Calculated properties

formula, symmetry, method, remark, volume [Å³ per atom], lab value
Ti8C3N, C222, GGA-PBEsol, -, 13, -
ordered MoS₀.₅SeTe₀.₅, P2₁/m, r2SCAN+D3(BJ), -, 22, -
HfTi2ZrO8, P422, SevenNet-l3i5 (machine-learned potential), -, 11, -
Cr2 Ni1 Te4, C2/m, GGA-PBE, -, 23, -
MnRe3Ni8In4, Pm-3m, GGA-PBE, -, 14, -
Ge2 Ti1 V1, Imm2, GGA-PBEsol, -, 15, -
Fe1 Mn1 Te2, P3̄m1, GGA-PBE, -, 20, -
hexagonal SrMnO₃, P6₃/mmc, SevenNet-l3i5 (machine-learned potential), not the ground state, 12, volume 11.64 Å³/atom (diffraction)
S1 Zn1, Imm2, GGA-PBE, -, 20, S1 Zn1 (P63mc): volume 19.81 Å³/atom (diffraction)
ordered Al₀.₅In₀.₅GaO₃, R3, GGA-PBE, -, 10, -
ordered Hf₀.₅Zr₀.₂₅Ti₀.₂₅O₂, P4̄2m, PET-OMAD-S (machine-learned potential), -, 11, -
Cl4 Hf1, P2/c, PBE+D3(BJ), -, 27, volume 27.35 Å³/atom (diffraction)
ordered WSe₁.₅Te₀.₅, P2₁/m, PET-MAD-S 1.6+D3(BJ) (machine-learned potential), -, 22, -
As2 O1 Sr4, I4/mmm, GGA-PBEsol, -, 27, -
Cd3 Sc1, P6₃/mmc, PET-OMat-S (machine-learned potential), -, 22, volume 21.05 Å³/atom (diffraction)
KNaAu2, P4/mmm, RPBE, -, 29, -